First-principles data

[r2SCAN+D3(BJ)] Ca4ZnCu5Sn2 in Amm2 (remark: doubtful: it includes the strain energy of another functional's geometry): energy of formation = -0.30 eV/atom
[GW (G₀W₀@r2SCAN)] Ge1 N8 Si2 Sn3 in Cm: calculated band gap = 2.34 eV
[DFT-PBEsol] Al7 Ni1 Rh2 Ru4 in C2/m: density of states within about 0.4 eV of the Fermi level = 0.335 states/eV per atom, shear modulus (Hill average) = 123.8 GPa, Young's modulus (Hill average) = 310.9 GPa, Poisson's ratio (Hill average) = 0.255, longitudinal speed of sound in a polycrystal = 6.921 km/s, transverse speed of sound in a polycrystal = 3.967 km/s
[hybrid DFT (HSE06)] B1 Ir4 Ni2 Ti2 in I4/mmm: volume = 12.7 Å³/atom
[DFT-PBEsol] Nb1 Pd1 Si1 in Pnma, +2% strain applied along the [100] axis: density of states within about 0.4 eV of the Fermi level = 0.556 states/eV per atom, energy relative to the unstrained cell = 3.481 meV/atom, uniaxial stress, positive in tension = 3.769 GPa
[PET-MAD-S 1.6 (machine-learned potential)] Hf1 Mg1 N2 in P3m1, -1% (11-20) biaxial strain: energy relative to the unstrained cell = 3.035 meV/atom, mean in-plane stress, positive in tension = -3.967 GPa
[DFT (r2SCAN)] Cu2 Ga2 S5 Zn1 in Cm: mean electron mass = 0.18 m_e
[hybrid DFT (HSE06)] Ba2 La1 O6 Ru1 in R-3, +0.8% strain applied along the [1-100] axis: volume = 15.5 Å³/atom; vs expt.: unstrained Ba2 La1 O6 Ru1 (P-1): volume = 15.59 Å³/atom (diffraction)
[rMS-RPBEl] Ag2 Hf1 Rh4 Si1 in P4/mmm: density of states within about 0.2 eV of the Fermi level = 0.561 states/eV per atom
[MACE-MPA-0 (machine-learned potential)] AuVF6 in R-3, +1% uniaxial strain along [0001]: energy relative to the unstrained cell = 0.033 meV/atom, uniaxial stress, positive in tension = 0.058 GPa
[DFT (r2SCAN)] Cu2 Hg1 O2 Se2 Sr2 in I4/mmm: density of states within about 0.2 eV of the Fermi level = 0.050 states/eV per atom
[DFT (r2SCAN)] La1 O1 Si1 in R-3m: mean electron mass = 0.33 m_e